ordered GaP0.5As0.5 in R-3m by vdW-DF → volume 20.3 Å^3/atom
tetragonal Pt2Si by PET-OMAD-S (machine-learned potential) (remark: doubtful) → volume 15.2 Å^3/atom [lab value: volume 15.49 Å³/atom (diffraction)]
Na3AgBr4 in Pm-3m by r2SCAN+D3(BJ) → volume 24.9 Å^3/atom
Ir, biaxial ε_∥ = -1.5%, (001) plane by optB86b-vdW → volume 14.1 Å^3/atom [lab value: unstrained Ir (Fm-3m): volume 14.15 Å³/atom (diffraction)]
hexagonal ReB2, under 8 GPa by DFT (PBEsol) → volume 8.8 Å^3/atom [lab value: ReB2 (P63/mmc) at ambient pressure: volume 9.08 Å³/atom (diffraction)]
YRu2Si2 in Fmmm by DFT (PBEsol) → volume 16.3 Å^3/atom
ordered W0.8Mo0.2 in R-3m by DFT (PBEsol) → volume 15.6 Å^3/atom
marcasite-type RuAs2, biaxial ε_∥ = -2.25%, (100) plane by PET-OMat-S (machine-learned potential) → volume 16.8 Å^3/atom [lab value: unstrained RuAs2 (Pnnm): volume 16.61 Å³/atom (diffraction)]